First-principles data

When GaAs (F-43m) is measured, the Poisson's ratio is 0.25, the Knoop hardness is 7.35 GPa (Knoop microindentation), the longitudinal speed of sound is 5.24 km/s and the transverse speed of sound is 3.35 km/s (300 K). wurtzite GaAs was studied in DFT (PBEsol), where its elastic stiffness coefficient c33 equals 155.2 GPa, its elastic stiffness coefficient c44 equals 34.45 GPa, its ν_VRH equals 0.246, its Vickers hardness (empirical model) equals 6.452 GPa, its longitudinal sound velocity v_l (polycrystalline) equals 4.891 km s⁻¹ and its transverse acoustic velocity v_T in polycrystalline form equals 2.839 km s⁻¹.
Within optB88-vdW, HfSSe (P3m1) is found to have an elastic stiffness coefficient c33 of 41.48 GPa and an elastic stiffness coefficient c44 of 10.99 GPa.
Cd₅S₃Se₂ (I4̄m2) was studied in DFT (LDA), where its elastic stiffness coefficient c33 equals 73.39 GPa, its elastic stiffness coefficient c44 equals 25.22 GPa, its ν_VRH equals 0.369, its longitudinal sound velocity v_l (polycrystalline) equals 3.991 km s⁻¹, its transverse acoustic velocity v_T in polycrystalline form equals 1.818 km s⁻¹ and its Debye temperature from elastic constants equals 206.9 K.
In the lab, S (amorphous, glassy) shows a Poisson's ratio of 0.379 (273 K). Within DFT (PBEsol), S (P3₁21) is found to have an elastic stiffness coefficient c33 of 120.1 GPa, an elastic stiffness coefficient c44 of 7.30 GPa and a ν_VRH of 0.255.
Within DFT (PBEsol), AgBeSb (P6₃mc) is found to have an elastic stiffness coefficient c33 of 102.6 GPa, an elastic stiffness coefficient c44 of 17.45 GPa, a ν_VRH of 0.326, a longitudinal sound velocity v_l (polycrystalline) of 3.604 km s⁻¹, a transverse acoustic velocity v_T in polycrystalline form of 1.832 km s⁻¹ and a Debye temperature from elastic constants of 228.5 K.
When SiC (P63mc) is measured, the C33 is 553 GPa (6H) and the C44 is 168 GPa (6H, 70 to 300 K). 6H-SiC (P6₃mc) (relaxed from P63mc) was studied in revPBE, where its elastic stiffness coefficient c33 equals 532.2 GPa and its elastic stiffness coefficient c44 equals 163.9 GPa.
Measurements on CdS (P63mc) find a C33 of 93.9 GPa (hexagonal (6mm), single crystal), a C44 of 15.04 GPa (wurtzite), a Poisson's ratio of 0.38 (hexagonal, polycrystal, 293 K), a longitudinal speed of sound of 4.24 km/s (wurtzite), a transverse speed of sound of 1800 m/s (hexagonal, class 6mm, piezoelectrically stiffened shear mode v4D) and a Debye temperature of 220 K (wurtzite). wurtzite CdS was studied in DFT (PBE), where its elastic stiffness coefficient c33 equals 85.87 GPa, its elastic stiffness coefficient c44 equals 15.03 GPa, its ν_VRH equals 0.354, its longitudinal sound velocity v_l (polycrystalline) equals 4.070 km s⁻¹, its transverse acoustic velocity v_T in polycrystalline form equals 1.936 km s⁻¹ and its Debye temperature from elastic constants equals 218.8 K.
In experiments on CdTe (F-43m), the Debye temperature is 160 K (calorimetric, limit T to 0 K). In experiments on CdTe (zincblende, F-43m), the Poisson's ratio is 0.41, the longitudinal speed of sound is 3.4 km/s (300 K) and the transverse speed of sound is 1.7 km/s (300 K). hexagonal CdTe was studied in DFT (PBEsol), where its elastic stiffness coefficient c33 equals 71.29 GPa, its elastic stiffness coefficient c44 equals 11.82 GPa, its ν_VRH equals 0.351, its longitudinal sound velocity v_l (polycrystalline) equals 3.216 km s⁻¹, its transverse acoustic velocity v_T in polycrystalline form equals 1.540 km s⁻¹ and its Debye temperature from elastic constants equals 158.8 K.
GeSi5 (P3m1) was studied in DFT (r2SCAN), where its elastic stiffness coefficient c33 equals 201.4 GPa, its elastic stiffness coefficient c44 equals 61.25 GPa, its ν_VRH equals 0.210, its Vickers hardness (empirical model) equals 10.20 GPa, its longitudinal sound velocity v_l (polycrystalline) equals 8.003 km s⁻¹ and its transverse acoustic velocity v_T in polycrystalline form equals 4.850 km s⁻¹.
Within DFT (PBE), Ruddlesden-Popper Sr2HfO4 (I4/mmm) (at 4 GPa) is found to have an elastic stiffness coefficient c33 of 259.1 GPa and an elastic stiffness coefficient c44 of 63.05 GPa.
Within PBE+D3(BJ), TiSnS4 (P3m1) is found to have an elastic stiffness coefficient c33 of 39.87 GPa, an elastic stiffness coefficient c44 of 8.13 GPa and a ν_VRH of 0.257.
Within DFT (r2SCAN), CSi₇ (P4̄m2) is found to have an elastic stiffness coefficient c33 of 199.7 GPa, an elastic stiffness coefficient c44 of 92.81 GPa, a ν_VRH of 0.215, a Vickers hardness (empirical model) of 11.79 GPa, a longitudinal sound velocity v_l (polycrystalline) of 9.291 km s⁻¹ and a transverse acoustic velocity v_T in polycrystalline form of 5.595 km s⁻¹.